* (101) K1 P2 Rh2 surface [I4/mmm], 3.7 Å film: LDA work function 4.49 eV
* V6WO12 [R-3]: r²SCAN volume 10.1 Å³ per atom
* Pd2 Si4 Ti1 Zr1 [Pm], Ge atom occupying a Si lattice site (GeSi) (site 4 of 4), 12.5% Ge: r²SCAN density of states within about 0.4 eV of the Fermi level 0.411 states/eV per atom
* Hf1 O6 Si1 Sn2 [R3], two-dimensional structure, 1 layer: rVV10 ionization potential 5.57 eV
* C15 TaV2 [Fd-3m], Sc substituting for Ta, 1 in 8: HSE06 substitution energy 1.94 eV
* Ag3In7Sn2 [P3m1]: LDA density of states within about 0.4 eV of the Fermi level 0.388 states/eV per atom
* B2 NiMn, W atom occupying a Mn lattice site (WMn), 12.5% W: HISS density of states within about 0.4 eV of the Fermi level 0.150 states/eV per atom, spin polarisation near the Fermi level 99.47 %, net spin moment of the cell 39 μB, largest spin moment on one atom 4.222 μB
* (100) As1 Te3 Y4 surface [I4/mmm], 15.0 Å film: r²SCAN mean distance to the nearest neighbour 2.929 Å, distance between the film's outermost nuclei 12.82 Å, shortest distance between two atoms 2.791 Å
* Al1 Cu4 Ga3 O8 [P2/m], In atom occupying a Ga lattice site (InGa) (site 2 of 3), 1 in 6: r2SCAN0 calculated widest gap near the Fermi level 3.755 eV, calculated gap between filled and empty levels 3.755 eV
* Al1 C1 Nb1 W1 [P-3m1], neutral Al-on-C antisite defect (AlC) (next to 6 W), 32-atom cell: r²SCAN density of states within about 0.4 eV of the Fermi level 0.371 states/eV per atom
* Au1 Bi2 Cu5 Sn4 [P3m1], neutral Sn vacancy (VSn) (site 3 of 4), 36-atom cell, from the pure elements: PBEsol formation energy 1.71 eV
* Ru6Pt [R-3m]: SCAN+rVV10 (remark: doubtful: it includes the strain energy of another functional's geometry) formation energy 0.09 eV per atom
* Au1 Ni1 Te4 [P2/m], neutral H at an interstitial site (H_i), 24-atom cell: PBEsol+DMFT largest lasting moment of a d shell in the paramagnet 0.150 μB, largest instantaneous moment of a d shell 1.025 μB
* full-Heusler MnCo2Ge, Cr atom occupying a Ge lattice site (CrGe), 1 in 8: PBEsol substitution energy 1.64 eV
* Br1 I2 Na3 [Immm]: r²SCAN calculated widest gap near the Fermi level 4.330 eV, calculated gap between filled and empty levels 4.330 eV
* Pt5AuZn2 [Pbam], neutral Au-on-Pt antisite (site 1 of 3), 32-atom cell: r²SCAN mean outward shift of the defect site's first shell of neighbours 0.024 Å, largest shift of a host atom 0.042 Å
* Mo2 Nb1 S10 Ta2 [Cm], two-dimensional structure, 1 layer: r2SCAN+D3(BJ) formation energy -1.11 eV per atom
* 6R-tantalum diselenide [R3m], As atom occupying a Se lattice site (AsSe) (site 1 of 4), 1 in 16: r²SCAN (remark: doubtful: the cells may differ in a second way, such as a distortion that only some of them made, so their differences needn't come from the stated change) density of states within about 0.4 eV of the Fermi level 0.494 states/eV per atom
* Ge2 S3 Se5 Sn2 [P3m1], neutral Ge vacancy (VGe) (next to 6 Se), 36-atom cell, from the pure elements: optB88-vdW formation energy 2.02 eV
* Ga4 Pd1 Pt3 Y2 [C222], Zn atom occupying a Ga lattice site (ZnGa) (site 2 of 3), 1 in 12: PET-OMAD-S (machine-learned potential) substitution energy 0.35 eV
* Cs2 Pb1 Sn2 Te4 [C2/m], neutral Sn-on-Te antisite defect (SnTe) (5-fold site), 27-atom cell: r²SCAN calculated widest gap near the Fermi level 0.208 eV, calculated gap between filled and empty levels 0.208 eV
* silver aluminum selenide [P-4m2], Sn atom occupying an Al lattice site (SnAl), 1 in 8: r²SCAN calculated widest gap near the Fermi level 0.715 eV, calculated gap between filled and empty levels 0.023 eV [expt.: undoped AgAlSe2 (I-42d): band gap = 2.55 eV]
* wurtzite-stannite Cu2HgSiS4, Ge atom occupying a Hg lattice site (GeHg), 1 in 4: DD-r2SCANH+SOC calculated widest gap near the Fermi level 1.790 eV, calculated gap between filled and empty levels 1.790 eV
* ScZn2Ge [P4/mmm], In substituting for Ge, 1 in 8: r2SCAN+SOC density of states within about 0.4 eV of the Fermi level 0.285 states/eV per atom
* Au1 Pt2 Sc3 [P4/mmm], neutral Sc vacancy (VSc) (8-fold site), 24-atom cell, from the pure elements: PBEsol (remark: doubtful) formation energy 2.90 eV
* Y4ZnGa3 [Imm2], (100) surface, 4.0 Å film: r2SCAN+rVV10 work function 2.84 eV
* Tl2Te3 [C2/m], Br substituting for Te (4-fold site), 1 in 18: vdW-DF2 calculated widest gap near the Fermi level 0.350 eV, calculated gap between filled and empty levels 0.000 eV [expt.: undoped Tl2Te3 (C2/c): band gap = 0.7 eV (single crystal, conductivity and Hall effect)]
* Ni2 P1 Te2 [P6_3/mmc], Pt atom occupying a Ni lattice site (PtNi), 1 in 12: rVV10 density of states within about 0.4 eV of the Fermi level 0.640 states/eV per atom
* Ga4 Hf9 N2 Ti3 [I4mm]: r²SCAN volume 17.3 Å³ per atom
* Pt2Ni2Cu2Al9 [P-3m1]: r2SCAN+SOC density of states within about 0.4 eV of the Fermi level 0.196 states/eV per atom
* (11-20) Co2 Pt1 Te6 surface [P-31m], 13.4 Å film: PBEsol density of states within about 0.2 eV of the Fermi level 0.607 states/eV per atom
* (110) Au3 Mg1 Zr2 surface [P4/mmm], 8.7 Å film: r2SCAN+D3(BJ) (remark: doubtful: it includes the strain energy of another functional's geometry) surface energy 1.64 J/m²